- Co2Ni4Rh3 [P-1]: r²SCAN electrons per atom (filled shells, Co 3d) 7.6, band centre from the Fermi level (filled shells, Co 3d) -2.88 eV, electrons per atom (filled shells, Ni 3d) 8.8, band centre from the Fermi level (filled shells, Ni 3d) -2.28 eV, electrons per atom (filled shells, Rh 4d) 8.3, band centre from the Fermi level (filled shells, Rh 4d) -3.21 eV
- Nb4RhPt3 [C2/m, #12]: r²SCAN nearest neighbours (Nb–Nb) 2.79 Å, nearest neighbours (Pt–Pt) 2.81 Å, nearest neighbours (Rh–Pt) 2.81 Å
- FrYS2 [R-3m, #166]: r2SCAN+rVV10 energy above hull 0.0 meV/atom, density 5.31 g/cm³, formation energy with spin-orbit coupling -2.131 eV/atom
- Sr3Co4Ge4 [I-43m]: r²SCAN elastic constant (C11) 152 GPa, elastic constant (C12) 33.2 GPa, elastic constant (C44) 42.2 GPa
- Ba4Pd4In [P42/n, #86]: r²SCAN electrons per atom (filled shells, Ba 5p) 6.0, band centre from the Fermi level (filled shells, Ba 5p) -14.10 eV, electrons per atom (filled shells, Pd 4d) 9.6, band centre from the Fermi level (filled shells, Pd 4d) -2.72 eV, electrons per atom (filled shells, In 5s) 1.5, band centre from the Fermi level (filled shells, In 5s) -5.48 eV
- Rb6TeI2Br2 [C2/m, #12]: r2SCAN+rVV10 energy above hull 72 meV/atom, cohesive energy 2.81 eV/atom, density 3.13 g/cm³, formation energy with spin-orbit coupling -1.591 eV/atom
- RbPuBr5 [C2/c, #15]: r2SCAN+rVV10 calculated band gap 0.87 eV
- RaCaFe4O8 [P-31m, #162]: r2SCAN+U electron effective mass 24.00 electron masses
- Ruddlesden-Popper Sr2CoO4: r²SCAN Curie temperature 529 K, mean field temperature 954 K, Curie Weiss temperature 954 K, magnon bandwidth 417 meV; vs experiment: Sr2CoO4 (I4/mmm): Curie temperature = 255 K (on films and polycrystals)
- ScZr5Ru4 [P4/mmm, #123]: r²SCAN permittivity at 633 nm (ε1) 6.3, permittivity at 633 nm (ε2) 25
- CaBiAlO4 [Cmcm]: r²SCAN quadrupole coupling size (Bi) 310 MHz, highest NQR line (Bi) 50.9 MHz, field gradient Vzz (Al) 2.79 ×10²¹ V/m², field gradient's asymmetry (Al) 0.28, quadrupole coupling size (Al) 9.90 MHz, highest NQR line (Al) 2.93 MHz
- CaTaBO5 [C2/c, #15]: r²SCAN distance to the next valence band 0.00 eV
- Cs2SnBr5Cl [I4mm]: r2SCAN+rVV10 energy above hull 2 meV/atom, cohesive energy 3.05 eV/atom, density 4.43 g/cm³, formation energy with spin-orbit coupling -1.524 eV/atom
- ordered YNi2Ga1.5Al0.5 [P-4m2, #115]: r²SCAN plasma frequency 4.56 eV, rms Fermi velocity 4.14 ×10⁵ m/s, resistivity times mean free path 11.0 ×10⁻¹⁶ Ω m², lowest plasma frequency 3.58 eV, highest plasma frequency 4.98 eV, resistivity times mean free path along best axis 9.19 ×10⁻¹⁶ Ω m²
- SrCoAs2 [Cmcm, #63]: r²SCAN (remark: With all its spins parallel, the crystal lies 9.9 meV per spin above this order in r2SCAN, which is far less than in the model. So its spins don't follow the model, and none of these values can be relied on) mean spins with what they induce (Co) 0.80 μB
- Ag3Au8In [P2/m, #10]: r²SCAN electrons per atom (filled shells, In 5p) 2.5, band centre from the Fermi level (filled shells, In 5p) -4.17 eV
- Ti6MnRu5 [Immm, #71]: r²SCAN nearest neighbours (Ti–Mn) 2.60 Å, nearest neighbours (Ti–Ru) 2.62 Å
- LaAu2GaAl4 [P4/nmm, #129]: r²SCAN field gradient Vzz (La) 11.5 ×10²¹ V/m², field gradient's asymmetry (La) 0.00, quadrupole coupling size (La) 57.1 MHz, highest NQR line (La) 12.2 MHz, field gradient Vzz (Ga) -2.35 ×10²¹ V/m², field gradient's asymmetry (Ga) 0.00
- Hf2TaCo [P4/mmm, #123]: r²SCAN sizes of spin moments (with spin-orbit coupling, Co) 1.37 μB, net spin moment (with spin-orbit coupling) 0.93 μB per formula unit
- Au2HfAl [P63/mmc, #194]: r²SCAN resistivity times mean free path along worst axis 17.8 ×10⁻¹⁶ Ω m²
- Ca2CeWO6 [R-3, #148]: r2SCAN+U site moments (Ce) 0.95 μB, site moments (W) 0.44 μB
- Cs3Sn4Br12 [Im-3m]: r2SCAN+rVV10 plasma frequency 2.21 eV, rms Fermi velocity 7.78 ×10⁵ m/s, resistivity times mean free path 79.3 ×10⁻¹⁶ Ω m²
- Sr2FeInO5 [Cmc21]: r2SCAN+U electrons per atom (filled shells, O 2p) 5.2, band centre from the valence band top (filled shells, O 2p) -1.67 eV
- Cd2Cr2O7 [P-1]: r2SCAN+U mean Bader charge (Cd) 1.41 e, mean Bader charge (Cr) 2.11 e, mean Bader charge (O) -1.01 e